First-principles data

formula & lab value & functional & atomic volume [Å³/atom] \\
\hline
orthorhombic nickel monogermanide & volume 13.40 Å³/atom (diffraction) & MACE-MPA-0 (machine-learned potential) & 13.7 \\